DFT results

intermetallic CoAgCu (P3m1, #156) | PET-OMat-S (machine-learned potential) | G_VRH 44.39 GPa | VRH-averaged elastic modulus E 119.5 GPa | elastic stiffness coefficient c11 214.3 GPa | elastic stiffness coefficient c12 107.8 GPa | elastic stiffness coefficient c13 78.05 GPa | elastic stiffness coefficient c33 209.3 GPa
BiSbSe3 (R3m, #160), external pressure of 8 GPa | WC | DOS within ~0.2 eV of EF 0.226 states/eV per atom
LiCd2Al2 (P4/nmm) | GGA-PBEsol | E_f 0.09 eV/atom
ordered W0.5Mo0.5Te2, sheet, isotropic in-plane strain of -1.2% | revTPSS (remark: doubtful) | conduction-band effective mass 0.52 m_0
intermetallic YZrPt4 (F-43m, #216), external pressure of 10 GPa | optB86b-vdW | DOS within ~0.2 eV of EF 0.599 states/eV per atom
PtFe4 (I4/mmm) | EAM (force field) | mean atomic volume 11.7 Å³ per atom
tungsten ruthenium oxide WRuO4 (Cmmm, #65), (010)-plane biaxial strain: -1% | GGA-PBE | mean atomic volume 10.9 Å³ per atom
SnCs2GeBr6 (P4/m, #83), ε_biax = +2.4% in the (100) plane, all other strains zero | LDA | hole effective mass (harmonic mean over directions) 0.059 m_0
lanthanum titanium gallium oxide La2TiGaO6 (P4/mmm, #123), external pressure of 5 GPa | GGA-PBEsol | mean atomic volume 11.5 Å³ per atom
intermetallic Al3Fe (Pm-3m, #221) | r²SCAN (remark: doubtful) | bulk modulus B0 143 GPa
ZrTiO4 (P21), +1.5% uniaxial strain along [010] | LDA | mean atomic volume 10.3 Å³ per atom
Ti2Sr2Sb2OF2 (I4/mmm, #139) | PET-OMat-S (machine-learned potential) | mean atomic volume 20.2 Å³ per atom
WMoCo3Ru3 (P-6m2) | PET-OMAD-S (machine-learned potential) | mean atomic volume 12.6 Å³ per atom
In3P2As (C222, #21) | HSE06 (remark: doubtful: it includes the strain energy of another functional's geometry) | energy per atom referenced to the I-4m2 atomic arrangement -0.354 meV/atom
ordered In0.5Ga0.5P (Pmn2_1, #31) | GGA-PBE (remark: without LO-TO splitting) | top zone-centre optical mode 351 1/cm; vs measured: In0.5Ga0.5P (alloy, F-43m): highest zone-centre phonon = 372 cm⁻¹ (infrared transmission)
yttrium niobium oxide YNbO4 (P-4m2, #115), external pressure of 2 GPa | revTPSS (remark: doubtful) | conduction-band effective mass 0.59 m_0